- L12 Cu3Pd (No. 221): RPBE volume 13.3 Å³ per atom [measured: volume 12.56 Å³/atom (diffraction)]